Simulation summary

compound  space group  method  result  experiment
NiB  Pnma  PET-OMat-S (machine-learned potential)  cell volume per atom 8.0 A^3/atom  NiB (Cmcm): volume = 8.02 Å³/atom (diffraction)
Cd2AsI  R-3m  DFT (PBEsol)  electronic density of states near the Fermi level (within about 0.2 eV) 0.236 states/eV per atom; Fermi velocity averaged over the Fermi surface 6.330 10⁵ m/s  -
V3B4  Immm  r2SCAN meta-GGA  cell volume per atom 8.5 A^3/atom  volume = 8.62 Å³/atom (295 K, diffraction)
ordered In0.5Al0.5P  P-4m2  HSE06@PBE  computed minimum vertical band gap 2.172 eV  In0.5Al0.5P (alloy, F-43m): smallest direct gap = 2.69 eV (film, 5 K)